DFT results

revTPSS predicts that Ga₂NAs (P3m1) (keeping the Ga₂NP lattice) has a D(E) averaged from about 0.2 eV below to about 0.2 eV above E_F of 0.123 states/eV per atom. DFT-LDA gives AgCNS (P6₃mc) a calculated min. direct gap of 1.979 eV. PBE0@PBE gives disilicon dinitride oxide (Cmc2₁) (-2.4% uniaxial deformation along [010]) a calculated min. direct gap of 7.187 eV. DFT (PBE) gives LuMnFe11 (Imm2) an a of 4.663 Å, a lattice parameter b of 8.281 Å and a lattice parameter c of 8.445 Å. r2SCAN meta-GGA predicts that Ti₂SrPbO₆ (Fm3̄m) has an a of 7.854 Å, a ρ of 6.670 g/cm³, an average distance from each atom to its closest neighbor of 2.126 Å, a smallest first-neighbour distance of strontium of 2.777 Å and a largest Sr–ligand distance in the first coordination shell of 2.777 Å. MACE-MPA-0 (machine-learned potential) predicts that NbZrAlN3 (I4mm) has a largest normal-mode wavenumber at the simulation cell's Brillouin-zone center of 590.2 cm^-1. DFT (PBE) gives a 2D sheet of VScTe₁₀ (in-plane strain: -0.8%, biaxial) (remark: doubtful) a vacuum work function of 4.7 eV. RPBE predicts that B1 lanthanum arsenide has a cell volume per atom of 30 Å3/atom. In experiments on LaAs (Fm-3m), the volume is 28.72 Å³/atom (diffraction). TPSS predicts that β-Li3PO4 (Pmn21) (remark: doubtful: it includes the strain energy of another functional's geometry) has a heat of formation of -2.4 eV per atom. When it is measured, the formation enthalpy is -2.715 eV/atom (powder, 298.15 K, evaluated thermochemical data). DFT (PBE) predicts that Ga₂InBiO₆ (R3) (+2.4% [11̄00]/[0001] shear strain) has a strain-induced change in total energy of 1.196 meV per atom and a shearing stress (τ) of 1.222 GPa. DFT (PBEsol) gives Zn₂HgCdS₄ (P1) (P1 chemical order, 58% hetero-pairs) a m_h* (harmonic average over directions) of 0.264 m₀ and an energy per atom referenced to the Cm-ordered phase with 46% unlike pairs of -14.83 meV per atom. WC gives Ti₂ZrPb₃O₉ (Pm) (remark: doubtful: it includes the strain energy of another functional's geometry) a heat of formation of -2.4 eV per atom.